Simulation summary

| formula | space group | method | remark | volume [Å³ per atom] | lab value |
|---|---|---|---|---|---|
| GeHf2N | P6_3/mmc | PET-MAD-S 1.6 (machine-learned potential) | - | 15 | - |
| Al2Mg2S2Se3 | P-3m1 | PET-OMat-S+D3(BJ) (machine-learned potential) | - | 22 | - |
| Al5Y4Zn | Amm2 | DFT (r2SCAN) | - | 22 | - |
| Co3Cu5 | Fmmm | DFT (PBEsol) | - | 11 | - |
| Co3Ge2MoSi2 | P1 | PET-OMat-S (machine-learned potential) | - | 13 | - |
| BiNi2P2Sb | P2_1 | DFT (r2SCAN) | - | 17 | - |
| AgAu3O6 | P1 | DFT (PBEsol) | - | 13 | - |
| Rb2GeClBr3 | Immm | PET-OMat-S (machine-learned potential) | - | 37 | - |
| Co2GeZn | P4/mmm | MACE-MPA-0 (machine-learned potential) | - | 12 | - |
| Po2Rb3Se2Ta | Fmm2 | DFT-LDA | - | 37 | - |
| Sc4P3Se | Pm-3m | MS2 | - | 19 | - |
| CaCu2P2Sr | P-3m1 | DFT (r2SCAN) | - | 19 | - |
| Bi2O6Se | Ccce | SevenNet-0 (machine-learned potential) | - | 14 | - |
| BiFO2Pb | P2_1/m | DFT (r2SCAN) | - | 18 | - |
| BaSrCuAsO | Pm | DFT (PBEsol) | - | 22 | - |
| As2BaIrNi | I-4m2 | DFT (r2SCAN) | - | 21 | - |
| FLaO3Se | P2_1/m | r2SCAN+D3(BJ)-ATM | - | 19 | - |
| Ba3Bi2SSr | Immm | PET-OMat-S (machine-learned potential) | - | 44 | - |
| IrPd3 | I4/mmm | DFT (PBEsol) | - | 14 | - |
| Ba2Ca2CdZn | Pm | DFT (r2SCAN) | - | 41 | - |
| HfPdSb | Pnma | DFT (PBEsol) | - | 19 | - |
| AlCuF6 | R-3 | DFT (r2SCAN) | - | 11 | - |
| TaIr8 | I4/mmm | SevenNet-l3i5 (machine-learned potential) | - | 15 | - |
| Ta3WCo6 | P1 | DFT (PBEsol) | - | 13 | - |
| Li3PTe4 | Pmn2_1 | DFT (PBEsol) | - | 28 | - |
| HfMn5O6 | P-6 | hybrid DFT (HSE06) | not the ground state | 12 | - |
| CuScSe2SnTe | Cmcm | PET-OMat-S (machine-learned potential) | - | 24 | - |
| Sc2PtSn | P21/m | DFT (PBEsol) | - | 20 | - |
| SnSeTe | P21/m | DFT-LDA | - | 28 | - |
| Ca2GeO4 | Fddd | SevenNet-0 (machine-learned potential) | - | 14 | Ca2GeO4 (Pnma): volume 14.46 Å³/atom (295 K, diffraction) |
| Pd2In | Pnma | DFT (PBEsol) | - | 16 | - |
| Br4I2K2Te | C2/m | DFT (r2SCAN) | - | 38 | - |